At the GGA-PBEsol level, the hafnium titanium sulfide HfTiS4 (Pc) shows a volume of 18 Å^3/atom.
At the PW91 level, the Li-Ni compound LiNi (Pm-3m) shows an avg. Fermi velocity vF of 3.898 10⁵ m/s.
According to PBE+D3(BJ), Re3S4Cl (P-1) (-3% equibiaxial strain in (001)) has a hole effective mass mh* harmonically averaged over directions of 0.632 m_e, an E(ε) − E(0) of 19.05 meV per atom and a mean in-plane stress σ∥ (positive = tensile) of -5.347 GPa.
According to PET-MAD-S 1.6+D3(BJ) (machine-learned potential), Janus SnSSe (P3m1) has a volume of 24 Å^3/atom.
According to PET-MAD-S 1.6 (machine-learned potential), Si4GeSn3 (P2) (uniaxial ε_[010] = +3%, ε⊥ = 0) has an E(ε) − E(0) of 6.774 meV per atom and a tension-positive uniaxial stress of 2.783 GPa.
According to MACE-MPA-0 (machine-learned potential), ScNbO4 (P-4m2) (remark: without LO-TO splitting) has an ω_max(Γ) of 613 cm-1.
At the optB88-vdW level, nickel chromite (NiCr2O4) (Fd-3m) (biaxially strained by +4.5% in the (001) plane, cell otherwise fixed) shows a D(E) averaged from about 0.4 eV below to about 0.4 eV above EF of 0.525 states/eV per atom, a near-EF spin polarization of 99.92 % and a largest on-site spin moment of 2.710 μB. When unstrained NiCr2O4 (Fddd) is measured, the ordered moment is 1.83 μB (for Ni, 2 K, neutron powder diffraction).
At the GGA-PBE level, ScIn2GaO6 (P-6m2) shows a lattice parameter along the a axis of 3.428 Å, a c-axis length of 12.42 Å, a ρ of 5.787 g cm⁻³, an average nearest-neighbor distance of 2.059 Å, a shortest In–neighbor distance in the first coordination shell of 2.230 Å and a longest In bond length in the first coordination shell of 2.249 Å.
According to GLLB-SC, AlB3N4 (Pmm2) has an electron effective mass of 0.83 m_e.
At the EAM (force field) level, the Pt-Cu-Al compound PtCuAl3 (P3m1) (remark: doubtful: it relaxed to a cell whose proportions differ from the given one's by over 8%; without LO-TO splitting) shows an ω_max(Γ) of 332 cm-1.
At the GGA-PBEsol level, copper indium sulfide (CuInS2) (R3m) shows a ρ of 5.232 g cm⁻³, an average nearest-neighbor distance of 2.348 Å, a lattice parameter along the a axis of 3.822 Å, a c-axis length of 18.25 Å and a shortest Cu–X distance (X any atom) of 2.255 Å. When CuInS2 (chalcopyrite, I-42d) is measured, the density is 4.75 g/cm³.
At the DFT-LDA level, silver thiophosphate (Ag3PS4) (Pmn21) (biaxially strained by +3.6% in the (001) plane, cell otherwise fixed) shows a calculated E_gap of 0.9 eV. In the lab, unstrained Ag3PS4 (Pmn21) shows a band gap of 2.43 eV (powder, diffuse reflectance).
At the MACE-MPA-0 (machine-learned potential) level, the hafnium zirconium tin oxide Hf2ZrSnO8 (Pmm2) (remark: without LO-TO splitting) shows an ω_max(Γ) of 658 cm-1.
At the PBE0 level, Ga5PAs4 (I-4) (biaxially strained by +1.5% in the (001) plane, cell otherwise fixed) shows a calculated E_gap of 1.6 eV. In the lab, GaP0.2As0.8 (alloy, F-43m) shows a band gap of 1.67 eV (polycrystal, 1e+17 carriers per cm³, 300 K, direct, electroreflectance).
According to GFN1-xTB (tight binding), wurtzite indium phosphide (-1.6% uniaxial strain parallel to [1-100]) (remark: without LO-TO splitting) has an ω_max(Γ) of 340 cm-1. Experimentally, unstrained InP (zinc blende (B3), F-43m) has a highest zone-centre phonon of 306.9 cm⁻¹ (confocal micro-Raman).
According to r²SCAN, SrRuO3 (Pnma) (-1.2% biaxial strain in the (100) plane) has a D(E) averaged from about 0.4 eV below to about 0.4 eV above EF of 0.822 states/eV per atom, an E(ε) − E(0) of 2.819 meV per atom and a mean in-plane stress σ∥ (positive = tensile) of -2.852 GPa.
According to GGA-PBEsol, the indium aluminum phosphide In5AlP6 (Cm) (uniaxial ε_[001] = +3%, ε⊥ = 0) has a hole effective mass mh* harmonically averaged over directions of 0.141 m_e, an E(ε) − E(0) of 6.584 meV per atom and a tension-positive uniaxial stress of 2.876 GPa.
According to revPBE, the iron tantalum oxide Fe4Ta2O9 (P-3c1) has a magnetic moment per atom of 1.1 μB per atom.
At the MACE-MPA-0 (machine-learned potential) level, the Pd-Al-Ga compound Pd7Al2Ga2 (P-6m2) shows a c44 of 4.85 GPa.
At the r²SCAN level, WNb3C2N2 (Pm) shows a mean bond length between the W site and its 6 nearest neighbours of 2.197 Å.
According to r²SCAN, Zr5C3Si2 (R-3m) (under 12 GPa pressure) has a volume of 15 Å^3/atom.
At the GGA-PBE level, the lithium lead oxide Li6PbO5 (I4mm) shows an electron effective mass of 0.53 m_e.
According to SevenNet-l3i5+D3(BJ) (machine-learned potential), GaAl2B3N6 (Cm) (-0.75% uniaxial strain parallel to [010]) has a volume of 9 Å^3/atom.
At the rev-vdW-DF2 level, the molybdenum rhenium sulfide Mo3ReS8 (Pmm2) (+1.6% equibiaxial strain in (010)) shows a volume of 18 Å^3/atom.
According to r²SCAN, a sheet of VTe2 has a work function Φ of 5.0 eV.
According to GGA-PBEsol, the palladium nickel germanide PdNiGe2 (Pmn21) has a D(EF) of 0.299 states/eV per atom.
At the revPBE level, Zr2CN (C2/m) (-1.6% uniaxial strain parallel to [010]) shows a D(E) averaged from about 0.4 eV below to about 0.4 eV above EF of 0.280 states/eV per atom.
At the SevenNet-l3i5 (machine-learned potential) level, the potassium lanthanum zirconium oxide KLaZr2O6 (Pmma) shows an enthalpy of formation of -3.2 eV per atom.
According to mBJ, the indium gallium aluminum antimonide InGaAlSb3 (P3m1) has an electron effective mass of 0.06 m_e.
According to GGA-PBEsol, the magnesium gallium oxide Mg4Ga2O7 (P63/mmc) (under 16 GPa pressure) (remark: doubtful) has a hole effective mass mh* harmonically averaged over directions of 2.515 m_e.
According to PBE0@PBE, WTeO6 (R-3) has a calculated minimum direct energy gap of 4.568 eV.
According to GGA-PBE, SiGeS4 (P21) has an enthalpy of formation of -0.4 eV per atom.